compound  symmetry  theory  mean atomic volume [Å3/atom]  measured
C<sub>20</sub>H<sub>20</sub>Cl<sub>2</sub>N<sub>2</sub>O<sub>4</sub>  No. 2  r2SCAN+rVV10  10  volume = 10.02 Å³/atom (100 K, diffraction)
TaWPd<sub>6</sub>  No. 25  DFT (r2SCAN)  15  -
ordered Sr<sub>0.8</sub>Ca<sub>0.2</sub>O  No. 87  DFT (r2SCAN)  16  -
HfWAl<sub>6</sub>  No. 123  DFT (r2SCAN)  16  -
RbYCdCl<sub>6</sub>  No. 163  r2SCAN+rVV10  32  -
Ba<sub>2</sub>LaIn<sub>2</sub>Bi<sub>4</sub>  No. 12  r2SCAN+rVV10  36  -
MnCo<sub>10</sub>B<sub>3</sub>  No. 225  DFT (r2SCAN)  10  -
Ba<sub>2</sub>Sr<sub>3</sub>As<sub>3</sub>  No. 193  r2SCAN+rVV10  34  -